Computed values

HSE06 gives CsGdO2 (space group P63/mmc) a cell volume per atom of 19 Å³/atom.
r2SCAN predicts that Y3NpGe3 (space group No. 161) has a cell volume per atom of 25 Å³/atom.
r2SCAN gives V4WC4 (space group I4/m) a cell volume per atom of 10 Å³/atom.
r2SCAN predicts that Th3Ni8Ge8 (space group No. 139) has a cell volume per atom of 16 Å³/atom.
r2SCAN predicts that Mn5Al2B2 (space group Cmce) has a cell volume per atom of 11 Å³/atom.
r2SCAN gives Mg4Si7O18 (space group No. 66) a cell volume per atom of 13 Å³/atom.
r2SCAN+rVV10 predicts that K3Mg2Cl7 (space group I4/mmm) has a cell volume per atom of 25 Å³/atom.
r2SCAN gives Mo3Au2Si6 (space group No. 71) a cell volume per atom of 15 Å³/atom.
r2SCAN gives VIr4Zn3 (space group No. 59) a cell volume per atom of 14 Å³/atom.
r2SCAN+rVV10 gives Cu3Ga4Se8 (space group No. 1) a cell volume per atom of 22 Å³/atom.
r2SCAN gives YFe5Ge (space group No. 129) a cell volume per atom of 15 Å³/atom.
r2SCAN+rVV10 predicts that Pb3W2Te7 (space group No. 1) has a cell volume per atom of 31 Å³/atom.
r2SCAN gives W7Zn (space group Im-3m) a cell volume per atom of 16 Å³/atom.
r2SCAN predicts that LaNiGa (space group P21/c) has a cell volume per atom of 21 Å³/atom. Measurements on it find a volume of 20.64 Å³/atom (diffraction).
r2SCAN gives LiRu9 (space group No. 164) a cell volume per atom of 14 Å³/atom.
r2SCAN predicts that Ta2Au2C (space group No. 164) has a cell volume per atom of 15 Å³/atom.